Compound & Symmetry & System & Theory & Remark & Result & measured \\
\hline
chalcopyrite CuGaSe₂(110) surface & #122 & 4.0 Å film & rev-vdW-DF2 & - & electron affinity χ 3.88 eV & CuGaSe2 (I-42d): electron affinity 4 eV \\
Al4PAs2Sb & P-42m & Si substituting for P, 1 in 8 & r²SCAN & doubtful & substitutional energy 2.44 eV & - \\
ordered Si₀.₅Ge₂.₅N₄ & #6 & - & revPBE+D3(BJ) & - & heat of formation -0.24 eV atom⁻¹ & - \\
SSb₂SeTe & #160 & - & PBE+D3 & - & heat of formation -0.26 eV atom⁻¹ & - \\
Rh & - & (0001) slab, about 11 Å thick, with Co for the outermost Rh & PBEsol & - & net spin moment 0.97 μB per atom & - \\
α-NaS & - & - & PBE & - & unit-cell parameter a 7.672 Å; unit-cell edge length c 5.383 Å & a = 7.629, c = 5.394 Å (X-ray rotation and powder photographs) \\
AlGaInN₆Sc₃ & #8 & - & PET-OMat-S (machine-learned potential) & doubtful: the cell and its end members may not have kept one structure & excess enthalpy over a mechanical mixture of Cm InGaAl₄N₆ and Cm InGaSc₄N₆ 55.72 meV atom⁻¹ & - \\
ordered Mg₀.₇₅Hg₀.₂₅S₀.₂₅Te₀.₇₅(112̄0) surface & #156 & 4.5 Å film & PW91 & - & calculated band gap 2.76 eV & - \\
Pb2SnS2Se & P3m1 & (11-20) surface, 6.4 Å film & LDA & doubtful: it includes the strain energy of another functional's geometry & surface energy σ 0.53 J m-2 & - \\
MgZnO2 & I41/amd & (001) surface, 4.3 Å film & LDA & - & calculated min. direct gap 2.473 eV & MgZnO2 (alloy, P63mc): band gap 4.5 eV (film) \\
α-OSn & - & freestanding sheet, 2 layers & PBE+D3(BJ) & - & electron affinity χ 3.52 eV & OSn (P4/nmm): electron affinity 3.8 eV (printed film about 4 nm thick, UPS) \\
CaCo2S4 & Fd-3m & - & PBEsol & - & hole conductivity effective mass (directional harmonic mean) 1.528 m_0 & - \\
Al₈TaTi₃ & #44 & neutral titanium monovacancy (site 3 of 3), 24-atom cell, from the pure elements & PBEsol & - & energy of formation 2.07 eV & - \\
rock salt ClLi(001) surface & #225 & 10.1 Å film & PBE+D3(BJ) & - & ionization energy 6.98 eV & - \\
ordered Hf₀.₇₅Ti₀.₂₅N & #221 & neutral hafnium monovacancy, 32-atom cell & r²SCAN & - & DOS within ~0.4 eV of EF 0.340 states/eV per atom & - \\
L12 MnNi₃ & - & neutral antisite nickel on the manganese sublattice, 32-atom cell, Ni-rich & PBE & - & energy of formation 0.27 eV & - \\
Ge₄Si₇Sn & #1 & neutral antisite tin on the silicon sublattice (site 1 of 7), 24-atom cell & PBEsol & - & calculated gap between the highest occupied and lowest unoccupied levels 0.154 eV & - \\
Sn4SSe7 & Pm & sheet, 2 layers & PBE+D3 & doubtful & ionization energy 6.03 eV & - \\
HfSiC2 & R3m & - & PBE0@PBE & - & calculated band gap 2.73 eV & - \\
SnPtSe4 & Imma & - & PBE & - & mean atomic volume 26.5 Å^3/atom & - \\
ordered PbS₀.₈Te₀.₂(110) surface & #87 & 20.1 Å film & HSE06@PBE & - & electron affinity χ 3.46 eV & - \\
monoclinic HfO2 & P21/c & neutral H interstitial, 24-atom cell, O-rich & r²SCAN+D3(BJ)-ATM & doubtful: it includes the strain energy of another functional's geometry & energy of formation 2.70 eV & - \\
CN₃Nb₆Si₂ & #38 & - & r²SCAN+rVV10 & - & DOS within ~0.4 eV of EF 0.453 states/eV per atom & - \\
ordered Mg₀.₂Cd₀.₂Zn₀.₆S & #160 & - & LDA & - & conduction-band effective mass 0.17 m_0 & - \\